Simulation summary

Within r2SCAN+rVV10, ordered Na1.5Li1.5Sb in P-4m2, no. 115 is found to have an incompressibility of 29 GPa.
Within r²SCAN, Zr2VRe3 in R-3m, no. 166 is found to have an incompressibility of 239 GPa.
RbLiHfS3 in Cmcm, no. 63 was studied in r²SCAN, where its incompressibility equals 39 GPa.
Within r2SCAN+rVV10, Cs4Bi2O5 in P-1, no. 2 is found to have an incompressibility of 23 GPa.
Within r2SCAN+rVV10, La3Bi5O8I8 in P4mm, no. 99 is found to have an incompressibility of 34 GPa.
Within r²SCAN, Y2PtTe2 in R-3m, no. 166 is found to have an incompressibility of 19 GPa.
Ni5AuB4 in C2/m, no. 12 was studied in PBEsol, where its incompressibility equals 248 GPa.
GeAs2O7 in P21, no. 4 was studied in r2SCAN+rVV10, where its incompressibility equals 74 GPa.
NpB6O12 in R-3, no. 148 was studied in r²SCAN, where its incompressibility equals 43 GPa.
Within r²SCAN, Ru2PtSn6 in P-3m1, no. 164 is found to have an incompressibility of 110 GPa.
Within r²SCAN, CaMgHf2N4 in P2/c, no. 13 is found to have an incompressibility of 192 GPa.
Within r²SCAN, RaSr2(O2)3 in C2/c, no. 15 is found to have an incompressibility of 66 GPa.
Cd6ZnSb2Te4 in C2 was studied in r2SCAN+rVV10, where its incompressibility equals 41 GPa.
Within r²SCAN, CaO2 in I4/mcm, no. 140 is found to have an incompressibility of 122 GPa.
Ni2Pb3Bi4 in Pmn21 was studied in r²SCAN, where its incompressibility equals 29 GPa.
KTa2Mo2Si8N16 in Amm2 was studied in r²SCAN, where its incompressibility equals 98 GPa.
CoN in F-43m was studied in r²SCAN, where its incompressibility equals 198 GPa.
KNa3GeNb2TeO12 in C2/m, no. 12 was studied in PBEsol, where its incompressibility equals 122 GPa.
Within r²SCAN, ErPt3Ga2 in P63/mmc is found to have an incompressibility of 161 GPa.
monoclinic Tb2O3 was studied in r²SCAN, where its incompressibility equals 157 GPa. As measured, Tb2O3 (C2/m) has a bulk modulus of 133 GPa (powder, synchrotron XRD).
Within r2SCAN+U, ZnNiMnO4 in P4122 is found to have an incompressibility of 190 GPa.
CsBe2ScAl6V2O18 in R-3m was studied in r²SCAN, where its incompressibility equals 62 GPa.
Nb2GeB2 in Pmmn, no. 59 was studied in r²SCAN, where its incompressibility equals 222 GPa.
Within r²SCAN, DyGaO3 in Ia-3, no. 206 is found to have an incompressibility of 167 GPa.